Computed values

With SevenNet-0 (machine-learned potential), we obtain for Sr4OSe3 in P4/mmm a lowest optical phonon at the zone centre (negative if imaginary) of -136.6 cm⁻¹.
Calculations on HfTi$_3$Si$_2$Ge$_2$ in Pm, no. 6 (+1.5% uniaxial strain along [001]) with PBEsol yield a volume of 15.7 Å³/atom.
With LDA+SOC, we obtain for L10 PtFe (remark: not the ground state) a net magnetic moment of 0.00 μB/atom. Experimentally, it has a net moment of 1.7 μB/atom.
Calculations on UPt in Cmcm, no. 63 (+3.6% biaxial strain in the (001) plane) with PBEsol (remark: doubtful: a label or description may not fit the structure that was computed) yield a largest spin moment on one atom of 0.995 μB.
With HSE06, we obtain for Mo$_3$Co$_3$Ag$_2$ in Pmm2, no. 25 a calculated band gap of 0.00 eV.
Calculations on Hf$_2$Zr$_6$ON in P4/mmm, no. 123 (P4/mmm order with 33% unlike pairs) with r2SCAN yield a density of 8.276 g/cm³ and a mean distance to the nearest neighbour of 2.446 Å.
Calculations on CaRuSi3 in Cmmm with PET-OMat-S (machine-learned potential) yield a formation energy of -0.39 eV/atom.
With PET-OMAD-S (machine-learned potential), we obtain for Y$_4$Sb$_3$Te in Pmm2, no. 25 a lowest optical phonon at the zone centre (negative if imaginary) of 54.40 cm⁻¹.
Calculations on L12 TiIr3 in Pm-3m (at 2 GPa) with r2SCAN yield a volume of 14.2 Å³/atom. In the lab, TiIr3 (Pm-3m) at ambient pressure shows a volume of 14.36 Å³/atom (diffraction).
Calculations on Sc$_3$Y$_2$Ga$_2$N$_7$ in R3m, no. 160 (+1.2% biaxial strain in the (0001) plane) with EV93 yield a hole mass (harmonic mean over directions) of 0.545 m_e.
Calculations on ScInBr6 in Fm-3m with PET-MAD-S 1.6+D3(BJ) (machine-learned potential) yield a lowest optical phonon at the zone centre (negative if imaginary) of -57.25 cm⁻¹.
With PBEsol, we obtain for TaCrIr$_6$ in P4/mmm, no. 123 a shear modulus (Hill average) of 225.7 GPa, a Young's modulus (Hill average) of 557.0 GPa, an elastic constant C11 of 680.8 GPa, an elastic constant C12 of 134.2 GPa, an elastic constant C13 of 237.2 GPa and an elastic constant C33 of 561.2 GPa.
With MACE-MPA-0 (machine-learned potential), we obtain for Zn$_2$Hg$_3$SSe$_4$ in R3m, no. 160 a lowest optical phonon at the zone centre (negative if imaginary) of 16.83 cm⁻¹.
Calculations on MgHgZnTe$_3$ in Imm2, no. 44 (+1.8% shear strain between [010] and [001]) with MS-B86bl yield a hole mass (harmonic mean over directions) of 0.210 m_e.
With PBEsol, we obtain for K$_2$NiCl$_4$ in I4/mmm, no. 139 a density of states within about 0.2 eV of the Fermi level of 0.263 states/eV per atom, a spin polarisation near the Fermi level of 18.00 % and a largest spin moment on one atom of 0.395 μB.
With PBEsol, we obtain for Co$_4$InNi in P-6m2, no. 187 a density of states within about 0.2 eV of the Fermi level of 0.941 states/eV per atom, a spin polarisation near the Fermi level of -60.85 %, a largest spin moment on one atom of 1.747 μB, a magnetocrystalline anisotropy (positive for an easy axis) of 0.054 meV/atom, a magnetocrystalline anisotropy per volume (positive for an easy axis) of 0.712 MJ/m³ and an orbital moment of the most magnetic element of 0.083 μB.
With PBEsol, we obtain for DyPdCu$_3$Au in R3m, no. 160 (remark: doubtful) a density of states within about 0.2 eV of the Fermi level of 1.561 states/eV per atom.
Calculations on Co$_4$ZnIn$_3$ in P4/mmm, no. 123 with PET-OMat-S (machine-learned potential) yield an elastic constant C44 of 81.80 GPa, a Poisson's ratio (Hill average) of 0.312, a longitudinal speed of sound in a polycrystal of 4.698 km/s, a transverse speed of sound in a polycrystal of 2.454 km/s and an elastic Debye temperature of 336.1 K.
Calculations on Mn$_3$Cr$_3$Ge$_2$ in R32, no. 155 with PBEsol yield a volume of 11.3 Å³/atom.
Calculations on Pb$_2$RuTaO$_6$ in P4/mmm, no. 123 (+1% biaxial strain in the (110) plane) with OFR2 yield a net magnetic moment of 0.10 μB/atom.
Calculations on Hf$_3$TiC$_2$S$_2$ in P-3m1, no. 164 with r2SCAN yield a lattice constant a of 3.337 Å, a lattice constant c of 23.62 Å, a density of 9.793 g/cm³ and a mean distance to the nearest neighbour of 2.344 Å.
With LDA, we obtain for Pt$_2$FeNi$_2$Si$_2$ in C2/m, no. 12 (spins up-up-down) (remark: doubtful) an energy relative to the parallel start of 17.43 meV per Fe atom.
Calculations on C$_{10}$H$_5$ClO$_3$ in P-1, no. 2 with rVV10 yield a volume of 10.7 Å³/atom. Experimentally, it has a volume of 11.05 Å³/atom (100 K, diffraction).
With SevenNet-l3i5 (machine-learned potential), we obtain for Au$_2$Ag$_3$ in R-3m, no. 166 a bulk modulus of 114 GPa.